Simulation summary

Within HSE12, Al3GaO4 (C2) (-1% biaxial strain in the (001) plane) is found to have a threshold energy for strong absorption (10 per micrometer) of 3.891 eV, a R(589 nm) of 11.11 %, a refractive index n (λ = 589 nm) of 2.000, an extinction coefficient at 589 nm of 0.000, a refractive index n (λ = 193 nm) of 1.985 and an extinction coefficient at 193 nm of 0.801. wolframite-type nickel(II) molybdate was studied in DFT (PBEsol), where its threshold energy for strong absorption (10 per micrometer) equals 1.413 eV, its R(589 nm) equals 38.85 %, its refractive index n (λ = 589 nm) equals 3.802, its extinction coefficient at 589 nm equals 1.347, its refractive index n (λ = 193 nm) equals 1.611 and its extinction coefficient at 193 nm equals 1.339. Within LAK, Au4 S6 Se1 Te1 (P1, No. 1) is found to have a threshold energy for strong absorption (10 per micrometer) of 1.854 eV, a R(589 nm) of 36.47 %, a refractive index n (λ = 589 nm) of 3.711, an extinction coefficient at 589 nm of 1.083, a refractive index n (λ = 193 nm) of 2.066 and an extinction coefficient at 193 nm of 1.534. sulfurous anhydride (SO$_{2}$) (Aea2, No. 41) was studied in TASK, where its threshold energy for strong absorption (10 per micrometer) equals 4.289 eV, its R(589 nm) equals 4.957 %, its refractive index n (λ = 589 nm) equals 1.573, its extinction coefficient at 589 nm equals 0.000, its refractive index n (λ = 193 nm) equals 0.653 and its extinction coefficient at 193 nm equals 1.190. When SO2 (Aea2) is measured, the refractive index is 1.48 (film, at 670 nm, 85 K, two-angle laser interferometry). Within r2SCAN meta-GGA, InSO3H (P-1) (in the InSeO3H lattice) is found to have a threshold energy for strong absorption (10 per micrometer) of 3.833 eV, a R(589 nm) of 12.69 %, a refractive index n (λ = 589 nm) of 2.100, an extinction coefficient at 589 nm of 0.100, a refractive index n (λ = 193 nm) of 2.069 and an extinction coefficient at 193 nm of 0.905. silicon(IV) selenide (SiSe$_{2}$) (Ibam, No. 72) (under 2 GPa pressure) was studied in HSE06+D3, where its threshold energy for strong absorption (10 per micrometer) equals 3.979 eV, its R(589 nm) equals 17.40 %, its refractive index n (λ = 589 nm) equals 2.431, its extinction coefficient at 589 nm equals 0.000, its refractive index n (λ = 193 nm) equals 2.860 and its extinction coefficient at 193 nm equals 1.330. Within r2SCAN+D4, Hg4 S1 Se3 (Cm, No. 8) is found to have a threshold energy for strong absorption (10 per micrometer) of 2.560 eV, a refractive index n (λ = 589 nm) of 3.423, an extinction coefficient at 589 nm of 0.172, a refractive index n (λ = 193 nm) of 1.152 and an extinction coefficient at 193 nm of 1.961. Be4ZnTe5 (I-4m2) was studied in HSE06 hybrid DFT, where its threshold energy for strong absorption (10 per micrometer) equals 4.001 eV, its R(589 nm) equals 21.98 %, its refractive index n (λ = 589 nm) equals 2.765, its extinction coefficient at 589 nm equals 0.000, its refractive index n (λ = 193 nm) equals 2.164 and its extinction coefficient at 193 nm equals 3.189. Within mBJ, In3Ga4AlP8 (Pm) is found to have a threshold energy for strong absorption (10 per micrometer) of 3.207 eV, a R(589 nm) of 26.46 %, a refractive index n (λ = 589 nm) of 3.119, an extinction coefficient at 589 nm of 0.023, a refractive index n (λ = 193 nm) of 1.659 and an extinction coefficient at 193 nm of 2.828. Within mBJ, H6 Mg1 Pb1 Sr1 (P3m1, No. 156) (+3.6% [0001]/[1$\bar{1}$00] shear strain) is found to have a threshold energy for strong absorption (10 per micrometer) of 3.787 eV, a R(589 nm) of 16.61 %, a refractive index n (λ = 589 nm) of 2.376, an extinction coefficient at 589 nm of 0.000, a refractive index n (λ = 193 nm) of 1.589 and an extinction coefficient at 193 nm of 1.515. Within HSE06+D3, I2 La2 Pb1 (R$\bar{3}$m, No. 166) (biaxially strained by -1% in the (001) plane) is found to have a threshold energy for strong absorption (10 per micrometer) of 1.028 eV, a R(589 nm) of 23.50 %, a refractive index n (λ = 589 nm) of 2.441, an extinction coefficient at 589 nm of 0.961, a refractive index n (λ = 193 nm) of 1.804 and an extinction coefficient at 193 nm of 1.871. Within HSE06 hybrid DFT, beta-silver bismuth diselenide (under 6 GPa pressure) is found to have a threshold energy for strong absorption (10 per micrometer) of 1.922 eV, a R(589 nm) of 49.85 %, a refractive index n (λ = 589 nm) of 5.604, an extinction coefficient at 589 nm of 1.041, a refractive index n (λ = 193 nm) of 1.022 and an extinction coefficient at 193 nm of 1.695.